First-principles data

DD-r2SCANH with spin-orbit coupling predicts that GaNaBr2Cl2 (space group Fmm2) has a calculated band gap of 6.83 eV.

Measurements on FeCeGe3 (I4mm) find a band gap of 0 eV (a metal, no gap). DFT-r2SCAN gives FeCeGe3 (space group I4mm) a calculated band gap of 0.00 eV.

DFT-HSE06 predicts that BiHgO2Br (space group C2/c) has a calculated band gap of 2.85 eV.

DFT-HSE06 gives Re3SiAs6 (space group Fmm2) a calculated band gap of 0.76 eV.

PBE0 predicts that tribarium tungstate (Ba3WO6) (space group C2/m) has a calculated band gap of 4.81 eV.

an optimally tuned hybrid with spin-orbit coupling gives Bi2TlO4I (space group P4/mmm) a calculated band gap of 2.33 eV.

r2SCANh predicts that ordered Mg0.8Zn0.2Se (space group I-4) has a calculated band gap of 3.59 eV.

DFT-HSE06 gives Fe3MnBaO7 (space group Cc) a calculated band gap of 2.88 eV.

DFT-HSE06 gives Mg2PCl (space group R-3m) a calculated band gap of 1.97 eV.

DFT-HSE06 gives Al2Cs2Sb2O7 (space group P-3m1) a calculated band gap of 4.72 eV.

DD-r2SCANH with spin-orbit coupling predicts that YSr2KSe4 (space group Cmmm) has a calculated band gap of 3.43 eV.

PBE0 gives BaHfF6 (space group Cmme) a calculated band gap of 10.23 eV.